{"formula": "CsTlTe", "sg": "P3m1, #156", "case": "Zn_Tl defect, 1 out of 9", "xc": "RS-DDH", "computed widest gap near the Fermi level [eV]": 1.511, "largest spin moment on one atom [μB]": 0.108}
{"formula": "SrZnOTe", "sg": "P6_3mc, #186", "case": "V_Sr^{×} defect, periodic cell with 32 atoms", "xc": "DFT-HSE06", "remark": "doubtful: the k-mesh, or the interpolation on it, may be too coarse", "computed widest gap near the Fermi level [eV]": 2.798, "net spin moment of the cell [μB]": 0.000, "largest spin moment on one atom [μB]": 0.000}
{"formula": "GeSi7", "sg": "Pmm2, #25", "case": "B_Si defect (site 2 of 5), 1 out of 28", "xc": "GFN1-xTB (tight binding)", "computed widest gap near the Fermi level [eV]": 0.270, "computed gap between filled and empty levels [eV]": 0.000}
{"formula": "Bi4Si3O12", "sg": "I-43d", "case": "Co substituting for Si, 1 in 6", "xc": "evGW0@r2SCAN", "remark": "doubtful", "computed widest gap near the Fermi level [eV]": 3.630, "experiment": "undoped Bi4Si3O12 (I-43d): optical gap = 4.35 eV (single crystal, transmission cut-off wavelength)"}